crystal	space group	system	functional	remark	result	experimental value
(101)-oriented C1 Sc3 Zn1 surface	No. 74	-	r2SCAN	-	surface energy 1.32 J/m²	-
Ag2 Al1 Ga1 Se4	No. 82	-	r2SCAN	-	density 5.28 g/cm³; energy above competing phases 1 meV/atom; cohesive energy 3.43 eV/atom	-
Hf4 N3	No. 166	-	PBEsol	-	shear modulus 135 GPa; Young's modulus 340 GPa	-
Ni6(P3O10)(P2O7)2	P21/m	-	r2SCAN+U	-	density 3.82 g/cm³; energy above competing phases 29 meV/atom; states at Fermi level 0.27 per eV per atom	-
RuAs	Pnma	(011) surface	r2SCAN	-	work function 5.00 eV	-
beta-gallium oxide	No. 12	-	r2SCAN, quasi-harmonic to first order	-	mean linear thermal expansion at 300 K by r2SCAN 5.3 10⁻⁶/K; mean linear thermal expansion from 300 to 1000 K by r2SCAN 6.8 10⁻⁶/K; mean Grüneisen parameter at 300 K by r2SCAN 0.98; thermal pressure coefficient at 300 K by r2SCAN 2.82 MPa/K; thermal expansion along a at 300 K by r2SCAN 4.0 10⁻⁶/K; thermal expansion along b at 300 K by r2SCAN 6.2 10⁻⁶/K	linear thermal expansion coefficient 3.65 10⁻⁶/K (295 K, powder X-ray diffraction), linear thermal expansion coefficient 7 10⁻⁶/K
Ba1 Mg1 Te2	No. 62	-	r2SCAN+rVV10	-	Debye mean of the sound speeds 2.15 km/s; highest sound speed in any direction 3.65 km/s; lowest sound speed in any direction 1.67 km/s; acoustic impedance of a polycrystal 17.1 MRayl; least lattice thermal conductivity at 300 K by Cahill's model 0.37 W/(m K)	-
Al1 V4 W3	No. 47	-	PBEsol	-	density 11.49 g/cm³; energy above competing phases 13 meV/atom; states at Fermi level 0.67 per eV per atom	-
Bi4GeTe7	P-3m1	-	optB86b-vdW	-	volume 33.3 Å³ per atom	-
NaScGe₂O₆ pyroxene	-	-	r2SCAN	-	highest vibration at Γ, without the longitudinal shift 911 cm⁻¹; share of the strongest infrared line between 770 and 1250 cm⁻¹ in the strength of all 16 %; strength of the strongest infrared line between 770 and 1250 cm⁻¹ 1127 km/mol per formula unit; strength per volume of all the infrared lines between 770 and 1250 cm⁻¹ 17.66 km/mol per Å³	-
As1 Pd1 Tb1	No. 62	compare: elements	LDA	4f levels left out	volume in LDA 18.15 Å³ per atom; formation energy in LDA -1.266 eV per atom	-
Bi1 Li5 O5	No. 12	-	r2SCAN	-	bulk modulus 89 GPa	-
Pr2Au3Sb	Pmm2	-	r2SCAN	-	volume 25.0 Å³ per atom	-
O1 Ra3 Sb1	No. 221	-	r2SCAN+rVV10	-	shear modulus 20 GPa; Young's modulus 52 GPa	-
As7 Mn6 Ni16	No. 225	-	r2SCAN	-	energy of formation -0.30 eV per atom	-
ScTi4S8	R-3m	-	r2SCAN	-	energy of formation -1.71 eV per atom	-